Calculated properties

In6PSb5 [P-3m1, trigonal], Sn(Sb) center (site 2 of 3), 20% Sn doping; GGA-PBE (remark: doubtful: the k-mesh, or the interpolation on it, may be too coarse); density of states within about 0.4 eV of the Fermi energy: 0.557 states/eV per atom
SrAl2Si2 [P-3m1, trigonal], Si(Al) (q = 0) center, simulation box of 30 atoms; r²SCAN; density of states within about 0.4 eV of the Fermi energy: 0.133 states/eV per atom
Si5C [P-6m2, hexagonal]; SCAN; density of states within about 0.4 eV of the Fermi energy: 0.102 states/eV per atom
Si6GeC5 [Pm]; GFN1-xTB (tight binding); density of states within about 0.4 eV of the Fermi energy: 0.067 states/eV per atom; mixing energy relative to SiGe and SiC in the Pm structure: -21.14 meV/atom
TaMoS4 [P-6m2, hexagonal], V(Ta) (q = 0) center, biaxial ε∥ = +1% on (0001), 24 atoms/cell; r²SCAN+rVV10; density of states within about 0.4 eV of the Fermi energy: 0.285 states/eV per atom
NbWS2Se2 [P-6m2, hexagonal], Sb(Se) center, substituted fraction x = 1/8; vdW-DF (remark: doubtful); density of states within about 0.4 eV of the Fermi energy: 0.524 states/eV per atom
CoNi [R-3m, rhombohedral]; GGA-PBEsol; density of states within about 0.4 eV of the Fermi energy: 1.157 states/eV per atom; spin polarisation near the Fermi level: -68.39 %; maximum spin magnetic moment on a single atom: 1.707 μ_B [expt.: CoNi (alloy, Fm-3m): ordered moment = 1.8 μB (for Co, neutron diffuse scattering)]
Hf2Se3Te [P3m1], P substituting for Se (site 3 of 3), 1 in 12; rSCAN; density of states within about 0.4 eV of the Fermi energy: 0.180 states/eV per atom
Th8Cd3Cu [P422, tetragonal], Au(Cd) center (site 3 of 3), substituted fraction x = 1/6; r²SCAN+SOC; density of states within about 0.4 eV of the Fermi energy: 1.129 states/eV per atom
TiRuSi [Pnma]; r²SCAN (remark: doubtful: the average over energy may be far from the value at the Fermi level itself, and can even change the other way); density of states within about 0.4 eV of the Fermi energy: 0.444 states/eV per atom
Zr8CN7 [C2/m, monoclinic]; r²SCAN+rVV10; density of states within about 0.4 eV of the Fermi energy: 0.292 states/eV per atom
L21 TiAlRu2; GGA-PBEsol (remark: doubtful: the average over energy may be far from the value at the Fermi level itself, and can even change the other way); density of states within about 0.4 eV of the Fermi energy: 0.727 states/eV per atom